Calculated properties

- ZnNi₃O₄ (Pm3̄m): r²SCAN+U highest Γ-point phonon frequency without LO–TO splitting 478 1/cm, strongest IR peak intensity normalized to the sum of all IR intensities 96 %, IR intensity of the strongest mode 4388 km/mol per formula unit, total integrated infrared absorption intensity per unit volume 61.81 km/mol per Å³, position of the strongest IR band 362 1/cm
- Co₄B₆O₁₃ (I4̄3m): PBEsol+U highest Γ-point phonon frequency without LO–TO splitting 1061 1/cm, position of the strongest IR band 917 1/cm, strongest IR peak intensity normalized to the sum of all IR intensities 60 %, IR intensity of the strongest mode 11865 km/mol per formula unit, total integrated infrared absorption intensity per unit volume 95.02 km/mol per Å³
- NaPd₃Hg₅ (P4/nmm): DFT (r2SCAN) highest Γ-point phonon frequency without LO–TO splitting 149 1/cm, lowest optical phonon frequency 20 1/cm, vibrational frequency of sodium moving in phase with its own copies 134 1/cm
- orthorhombic Al₂Mo₃O₁₂: DFT (r2SCAN) highest Γ-point phonon frequency without LO–TO splitting 1042 1/cm, strength of the most intense infrared absorption line from 770 to 1250 cm⁻¹, normalised to the whole-spectrum total 14 %, band strength A of the most intense infrared absorption within 770–1250 cm⁻¹ 2130 km/mol per formula unit, total IR intensity per unit volume between 770 and 1250 cm⁻¹ 35.01 km/mol per Å³, frequency of the strongest IR mode between 770 and 1250 cm⁻¹ 890 1/cm
- YGaPb8 (Cmmm): DFT (r2SCAN) highest Γ-point phonon frequency without LO–TO splitting 132 1/cm, lowest optical phonon frequency -14 1/cm
- VRuSi (P6₃/mmc): DFT (r2SCAN) highest Γ-point phonon frequency without LO–TO splitting 366 1/cm, bulk modulus under hydrostatic pressure 226 GPa
- LaY₂Ga (P4/mmm): DFT (r2SCAN) highest Γ-point phonon frequency without LO–TO splitting 156 1/cm, lowest optical phonon frequency 91 1/cm, vibrational frequency of lanthanum moving in phase with its own copies 80 1/cm
- RbCl (P63/mmc): DFT (r2SCAN) highest Γ-point phonon frequency without LO–TO splitting 159 1/cm, strongest IR peak intensity normalized to the sum of all IR intensities 64 %, IR intensity of the strongest mode 97 km/mol per formula unit, total integrated infrared absorption intensity per unit volume 2.12 km/mol per Å³, position of the strongest IR band 116 1/cm [lab value: RbCl (Fm-3m): highest zone-centre phonon = 118 cm⁻¹ (film, far-infrared transmission)]
- Sr₃Ni₆Sb₄As₂ (Immm): DFT (r2SCAN) highest Γ-point phonon frequency without LO–TO splitting 275 1/cm, lowest optical phonon frequency 20 1/cm, vibrational frequency of strontium moving in phase with its own copies 114 1/cm
- Tb5YN4 (P-3m1): DFT (r2SCAN) highest Γ-point phonon frequency without LO–TO splitting 520 1/cm, lowest optical phonon frequency 25 1/cm, vibrational frequency of yttrium moving in phase with its own copies 166 1/cm
- W2Si3O12 (Pbcn): DFT (r2SCAN) highest Γ-point phonon frequency without LO–TO splitting 1203 1/cm, strength of the most intense infrared absorption line from 770 to 1250 cm⁻¹, normalised to the whole-spectrum total 22 %, band strength A of the most intense infrared absorption within 770–1250 cm⁻¹ 6329 km/mol per formula unit, total IR intensity per unit volume between 770 and 1250 cm⁻¹ 90.98 km/mol per Å³, frequency of the strongest IR mode between 770 and 1250 cm⁻¹ 893 1/cm
- FeCo₃AlSi (P3m1): DFT (r2SCAN) highest Γ-point phonon frequency without LO–TO splitting 377 1/cm
- AgCuRh₂O₄ (P6̄m2): r²SCAN+U highest Γ-point phonon frequency without LO–TO splitting 693 1/cm, strongest IR peak intensity normalized to the sum of all IR intensities 77 %, IR intensity of the strongest mode 2412 km/mol per formula unit, total integrated infrared absorption intensity per unit volume 32.02 km/mol per Å³, position of the strongest IR band 563 1/cm
- ScCo₂B₂ (Imm2): DFT (r2SCAN) highest Γ-point phonon frequency without LO–TO splitting 907 1/cm, lowest optical phonon frequency 187 1/cm, phonon ω_rms 404 1/cm
- SmNbO4 (C2/c): DFT (r2SCAN) highest Γ-point phonon frequency without LO–TO splitting 811 1/cm, frequency of the most intense Raman mode in the 120–400 cm⁻¹ range 328 1/cm, scattering efficiency S of the strongest band at Raman shifts from 120 to 400 cm⁻¹ 243.5 10⁻⁹ per cm and steradian, Raman area ratio A_peak/A_total (strongest peak within 120–400 cm⁻¹ over full spectrum) 19 %, total Raman efficiency S_tot in the 120–400 cm⁻¹ window without LO lines 575.5 10⁻⁹ per cm and steradian [lab value: highest zone-centre phonon = 808.7 cm⁻¹ (polycrystal, Raman)]
- AlAsO4 (P3221): DFT (r2SCAN) highest Γ-point phonon frequency without LO–TO splitting 1028 1/cm, frequency of the most intense Raman mode in the 120–400 cm⁻¹ range 224 1/cm, scattering efficiency S of the strongest band at Raman shifts from 120 to 400 cm⁻¹ 27.4 10⁻⁹ per cm and steradian, Raman area ratio A_peak/A_total (strongest peak within 120–400 cm⁻¹ over full spectrum) 11 %, total Raman efficiency S_tot in the 120–400 cm⁻¹ window without LO lines 78.8 10⁻⁹ per cm and steradian
- Cu₃Ta₇O₁₉ (P6₃/mcm): r²SCAN+U highest Γ-point phonon frequency without LO–TO splitting 998 1/cm, strongest IR peak intensity normalized to the sum of all IR intensities 19 %, IR intensity of the strongest mode 8743 km/mol per formula unit, total integrated infrared absorption intensity per unit volume 135.72 km/mol per Å³
- LiNbO₃ (Pna2₁): DFT (r2SCAN) highest Γ-point phonon frequency without LO–TO splitting 894 1/cm, scattering efficiency S of the strongest band at Raman shifts from 120 to 400 cm⁻¹ 1103.3 10⁻⁹ per cm and steradian, Raman area ratio A_peak/A_total (strongest peak within 120–400 cm⁻¹ over full spectrum) 17 %, total Raman efficiency S_tot in the 120–400 cm⁻¹ window without LO lines 3955.4 10⁻⁹ per cm and steradian [lab value: LiNbO3 (R-3): highest zone-centre phonon = 738 cm⁻¹ (powder, Raman scattering)]